At the r²SCAN level, Ba₂P₂O₅ (P4/mmm) (same cell size and shape as Ba₂V₂O₅) shows a mean density of states in a window of roughly ±0.2 eV centred on E_F of 0.093 states/eV per atom.
According to r²SCAN, Fe₄Ni₈In₃Ga (Pm-3m) has a mean density of states in a window of roughly ±0.4 eV centred on E_F of 0.800 states/eV per atom, a spin polarisation near the Fermi level of -49.34 % and a highest spin moment of any atom of 3.209 Bohr magnetons.
At the HSE level, SiSn (P3m1) (biaxially strained by -2.25% in the (0001) plane) shows a calculated E_g^dir of 1.409 eV.
According to r²SCAN, SrGa₂Te₄ (Cccm) has an electron band mass of 0.25 m0.
At the SevenNet-0+D3(BJ) (machine-learned potential) level, C4H10F4GeS2 (P21/c) (at 6 GPa) (remark: without LO-TO splitting) shows a highest Γ-point phonon frequency of 3200 cm⁻¹.
At the LDA level, Ge2BiSbTe5 (P1) shows a calculated band gap E_g of 0.00 eV.
According to PET-OMAD-S (machine-learned potential), Zr₃Au (P4/mmm) has a cell volume per atom of 20.8 Å³/atom. When Zr3Au (Pm-3n) is measured, the volume is 20.64 Å³/atom (diffraction).
At the r2SCAN+D3(BJ) level, C₂₀H₁₆Br₂ (P-1) (+1.6% biaxial strain parallel to (001), zero out-of-plane strain) (remark: doubtful) shows a directionally averaged hole effective mass (harmonic mean) of 5.841 m0.
According to MACE-MPA-0 (machine-learned potential), Rb₃IrH₆ (Fm-3m) (under 3 GPa pressure) has a cell volume per atom of 15.1 Å³/atom.
According to GGA-PBEsol, Cs₂AgAuS₂ (Pmma) has a cell volume per atom of 28.1 Å³/atom.
At the LDA level, Mn₄N (Pm-3m) (biaxially strained by +3% in the (110) plane) shows a mean density of states in a window of roughly ±0.2 eV centred on E_F of 0.980 states/eV per atom, a spin polarisation near the Fermi level of 55.92 %, a highest spin moment of any atom of 2.819 Bohr magnetons, a magnetocrystalline anisotropy K per atom (K > 0 for an easy axis) of -0.005 meV/atom, a K_MCA (> 0 for an easy axis) of -0.085 MJ/m³ and an orbital magnetic moment of the most magnetic element of 0.021 Bohr magnetons. In the lab, Mn4N (Pm-3m) shows a magnetic anisotropy constant of 0.088 MJ/m³ (uniaxial Ku, epitaxial (100) film on MgO(001), c/a 0.99, sputtered film). In the lab, unstrained Mn4N (ε, Pm-3m) shows an ordered moment of 3.85 μB (for Mn, 77 K, corner site Mn I (0,0,0), neutron diffraction).
According to OFR2, WRu₃NiSi₅ (P4mm) has a mean density of states in a window of roughly ±0.2 eV centred on E_F of 0.451 states/eV per atom.
At the SOGGA11 level, Pd₃Al₂Sn₃ (R-3m) shows a mean density of states in a window of roughly ±0.2 eV centred on E_F of 0.363 states/eV per atom.
At the PET-OMat-S (machine-learned potential) level, Ni2GaS3 (Cm) (Cm order) shows an isotropic shear modulus μ (Hill approximation) of 37.12 GPa, a Hill Young's modulus E_H of 96.82 GPa, a frequency of the highest optical mode at Γ in the computed cell of 477.5 cm⁻¹, an E − E(Cc ordering) of -18.21 meV/atom, a Poisson's ratio ν_H in the Hill approximation of 0.304 and a longitudinal wave speed c_L in a polycrystal of 5.301 km s⁻¹.
At the LMBJ level, C₂HgN₂ (I-42d) (under 2 GPa pressure) shows a calculated E_g^dir of 5.928 eV.
At the rSCAN level, Ru₁₂Al₂Ga (I4/m) (remark: doubtful: it includes the strain energy of another functional's geometry) shows a formation energy per atom of -0.06 eV atom⁻¹.